According to r2SCAN+D3(BJ), Mg₃Zn₃HfO₈ in C2/m (remark: without LO-TO splitting) has a top zone-centre optical mode of 680 1/cm.
According to HISS, HgCd₅S₄Te₂ in R3 (remark: without LO-TO splitting) has a top zone-centre optical mode of 282 1/cm.
At the CHGNet 0.3.0 (machine-learned potential) level, wurtzite CdTe in P63mc (+0.5% uniaxial strain along [0001]) (remark: without LO-TO splitting) shows a top zone-centre optical mode of 104 1/cm. When unstrained CdTe (F-43m) is measured, the highest zone-centre phonon is 141 cm⁻¹ (Raman scattering).
According to r²SCAN, Ba₂CoAgC in P4/mmm (remark: without LO-TO splitting) has a top zone-centre optical mode of 654 1/cm.
At the MACE-MPA-0+D3(BJ) (machine-learned potential) level, InAl2B2N5 in Imm2 (+3% uniaxial strain along [001]) (remark: without LO-TO splitting) shows a top zone-centre optical mode of 900 1/cm.
According to r2SCAN+D3(BJ), Al₂IBr in C2/m (cell parameters taken from Ga₂IBr) (remark: without LO-TO splitting) has a top zone-centre optical mode of 539 1/cm.
At the GGA-PBEsol level, BeCdSeTe in Pmm2 (+1.5% equibiaxial strain in (100)) (remark: without LO-TO splitting) shows a top zone-centre optical mode of 456 1/cm.
At the MACE-MPA-0 (machine-learned potential) level, Ga₅AlSb₄As₂ in P3m1 (remark: without LO-TO splitting) shows a top zone-centre optical mode of 274 1/cm.
According to r²SCAN, HfAuAl in P-6m2 (remark: without LO-TO splitting) has a top zone-centre optical mode of 336 1/cm.
At the HSE06+D3 level, YTeBr in Pmmn (+1% equibiaxial strain in (001)) (remark: without LO-TO splitting) shows a top zone-centre optical mode of 197 1/cm.
According to r²SCAN, ZnRhF₆ in R-3 ((0001) in-plane biaxial strain of +2.4%, no out-of-plane cell relaxation) (remark: without LO-TO splitting) has a top zone-centre optical mode of 609 1/cm.
At the HSE level, Fe₇Pd in Im-3m (remark: without LO-TO splitting) shows a top zone-centre optical mode of 284 1/cm.
According to r²SCAN, TaSi₂ in Fddd (+6.75% [100]/[001] shear strain) (remark: without LO-TO splitting) has a top zone-centre optical mode of 458 1/cm.
At the PET-OMat-S (machine-learned potential) level, MgBeSn2P2As2 in P1 (+3% biaxial strain in the (001) plane, other dimensions held) (remark: without LO-TO splitting) shows a top zone-centre optical mode of 467 1/cm.
According to PET-OMat-S (machine-learned potential), Fe₅Pb in P-3m1 (remark: without LO-TO splitting) has a top zone-centre optical mode of 244 1/cm.
According to GGA-PBEsol, SbBPAs in Pmm2 (remark: without LO-TO splitting) has a top zone-centre optical mode of 800 1/cm.